{"formula": "PbCu2O2", "sg": "C2/c", "xc": "revPBE", "energy of formation [eV/atom]": -0.61}
{"formula": "cubic dysprosium oxide", "xc": "r2SCANh", "volume [Å³/atom]": 14.8, "observed": "volume 15.01 Å³/atom (diffraction)"}